Computed values

GLLB-SC predicts that a slab model of the (100) surface of ZrO2 (about 9 Å thick, with Ti for the outermost Zr) has a computed smallest direct gap of 3.393 eV. Experimentally, PbS (Fm-3m) has a smallest direct gap of 0.41 eV (rocksalt, 300 K, direct). LAK gives galena (PbS) a computed smallest direct gap of 1.132 eV. Experiment gives bulk SiO2 (P42/mnm) an optical gap of 8.75 eV (single crystal, 290 K, optical absorption threshold). HSE06@PBE gives the (0001) surface of low quartz (SiO2) (14.7 Å film) a computed smallest direct gap of 5.556 eV. Experiment gives bulk AlP (F-43m) a smallest direct gap of 3.62 eV. HSE06 gives the (0001) surface of AlP (R-3m, No. 166) (6.6 Å film) a computed smallest direct gap of 3.210 eV.